Computed values

## BN [Fmm2], +0.5% biaxial strain in the (010) plane
LDA results
calculated band-gap energy: 3.27 eV
observed: unstrained BN (hexagonal, P63/mmc): band gap 6.4 eV (approximate)

## rhombohedral germanium monotelluride, -2.4% biaxial strain in the (0001) plane
PBEsol results
calculated band-gap energy: 0.00 eV
observed: unstrained GeTe (distorted rock salt, R3m): band gap 0.6 eV

## AlGa2N3 [P3m1, no. 156], +3% biaxial strain in the (0001) plane, other dimensions held
PBE0@PBE results
calculated band-gap energy: 3.78 eV
observed: AlGa2N3 (alloy, P63mc): band gap 4.09 eV (film, photoluminescence peak)

## Ni3Sn-type Mg0.75Cd0.25
SCAN results
calculated band-gap energy: 0.00 eV

## NaCl-type strontium monoselenide, +3% biaxial strain in the (001) plane
HSE06@PBE results
calculated band-gap energy: 3.14 eV
observed: unstrained SrSe (NaCl type, Fm-3m): band gap 3.81 eV (single crystal, 2 K, indirect, X conduction band to Γ valence band)

## half-Heusler NiSbSc, at 2.5 GPa
HSE06 results
calculated band-gap energy: 0.42 eV
observed: NiSbSc (F-43m) at ambient pressure: band gap 0.38 eV (Arrhenius fit of resistivity)

## hexagonal dilithium peroxide, -3% biaxial strain in the (11-20) plane
PBE+D4 results
calculated band-gap energy: 2.38 eV
observed: unstrained LiO (P63/mmc): optical gap 3.0 eV (powder, 295 K, UV/Vis diffuse reflectance)

## 3R-silver indium oxide, at 10 GPa
HSE06@PBE results
calculated band-gap energy: 1.66 eV
observed: AgInO2 (R-3m) at ambient pressure: band gap 2.0 eV

## Ta2W3 [R-3m, no. 166]
optB88-vdW results
calculated band-gap energy: 0.00 eV

## InN (indium(III) nitride), -1.5% biaxial strain in the (0001) plane
r²SCANh results
calculated band-gap energy: 0.69 eV
observed: unstrained InN (wurtzite, P63mc): band gap 0.69 eV (0 K)

## rock-salt NaBr [Fm-3m], -2% uniaxial strain along [001]
HSE06@PBE results
calculated band-gap energy: 5.35 eV
observed: unstrained NaBr (rock-salt, Fm-3m): band gap 7.5 eV (approximate)

## Ag3Al [Fm-3m, no. 225]
PBE results
calculated band-gap energy: 0.00 eV

## WTaAl2 [P4/mmm]
PBE results
calculated band-gap energy: 0.00 eV

## PtTe [P-6m2]
PBE results
calculated band-gap energy: 0.00 eV
observed: PtTe (orthorhombic): band gap 0 eV (a metal, no gap)

## rock salt calcium monotelluride [Fm-3m, no. 225]
PBE0 results
calculated band-gap energy: 2.90 eV
observed: optical gap 4.1 eV

## Ti2AlN [P63/mmc]
PBE results
calculated band-gap energy: 0.00 eV
observed: band gap 0 eV (MAX phase, a metal, no gap)

## AsB3PSb [Imm2, no. 44]
PBEsol+D3(BJ) results
calculated band-gap energy: 0.44 eV

## CuAu-ordered Ga2AsSb [P-4m2]
MS2 results
calculated band-gap energy: 0.22 eV
observed: GaAs0.5Sb0.5 (alloy, F-43m): band gap 0.81 eV

## Ge3Na [Pm-3m, no. 221]
PBEsol results
calculated band-gap energy: 0.00 eV

## rock-salt LaTe [Fm-3m], at 3 GPa
r2SCAN results
calculated band-gap energy: 0.00 eV
observed: LaTe (NaCl type, Fm-3m) at ambient pressure: band gap 0 eV (a metal, no gap)

## T2-Al2C2Mg [P-3m1, no. 164], -1.6% biaxial strain in the (11-20) plane
HSE06 results
calculated band-gap energy: 2.45 eV

## InAlN2 [R-3m], on the lattice of ScAlN2
LDA (VWN) results
calculated band-gap energy: 2.24 eV
observed: Al0.5In0.5N (alloy, wurtzite, P63mc): optical gap 2.56 eV (film, sputtered on sapphire, degenerate n-type 10^20-10^21 cm-3, Burstein-Moss shifted)

## B2 CdSc [Pm-3m, no. 221]
SCAN results
calculated band-gap energy: 0.00 eV

## AlGaN3Sc [P3m1, no. 156], on the lattice of ScInAlN3
r²SCAN+rVV10 results
calculated band-gap energy: 1.75 eV